Simulation summary

Heusler Ni2MnGe (Fm-3m) was studied in PET-OMat-S (machine-learned potential) (remark: without LO-TO splitting), where its top zone-centre optical mode equals 241 cm-1.

Within PET-OMAD-S (machine-learned potential), Al3Nb3N8 (R-3m) (remark: without LO-TO splitting) is found to have a top zone-centre optical mode of 903 cm-1.

Within DFT-PBEsol, orthorhombic perovskite strontium stannate (Pnma) is found to have a volumetric mass density of 6.357 g cm⁻³, an average nearest-neighbour interatomic distance of 2.155 Å, a cell parameter a of 5.746 Å, a b-axis length of 8.090 Å, a c of 5.717 Å and an average distance from the Sn site to its 6 nearest neighbors of 2.071 Å. When it is measured, the density is 6.434 g/cm³ (perovskite, from unit-cell volume) and a = 5.705, b = 8.068, c = 5.704 Å (powder XRD, on the paper's own axes).

TaN (tantalum mononitride) (P63/mmc) was studied in DFT-r2SCAN (remark: doubtful), where its mean Fermi speed equals 5.007 10⁵ m/s.

Within DFT-PBE, BaSrZrTiO6 (F-43m) is found to have a calculated minimum direct band gap of 2.364 eV.

BaSrTi2O6 (BST50) (R3m) (-2.4% isotropic strain within the (0001) plane) was studied in optB88-vdW, where its calculated minimum direct band gap equals 2.199 eV. Experimentally, BaSrTi2O6 (alloy, Pm-3m) has a smallest direct gap of 3.96 eV (film, optical transmittance).

Within PBE+D3(BJ), ordered WS0.5Se1.5 (P2/m) (-1% isotropic strain within the (001) plane) is found to have a volume of 19 Å^3/atom.

Within WC, V4AlTe8 (F-43m) is found to have a net magnetization of 0.5 μB/atom.

Within DFT-PBEsol, InGaNAs (P3m1) is found to have a volumetric mass density of 6.023 g cm⁻³, an average nearest-neighbour interatomic distance of 2.181 Å, a cell parameter a of 3.744 Å, a c of 18.64 Å and an average distance from the N site to its 4 nearest neighbors of 2.172 Å.

CsFeS2 (Immm) (+1.5% uniaxial strain along [010]) was studied in r²SCAN+rVV10, where its net magnetization equals 0.0 μB/atom.

IrRuCo2 (P4/mmm) was studied in DFT-PBE, where its calculated VBM–CBM gap equals 0.0 eV.

Within DFT-PBEsol, ordered MgSe0.75Te0.25 (Cm) (remark: doubtful) is found to have a hole conductivity effective mass (directional harmonic mean) of 0.557 m0.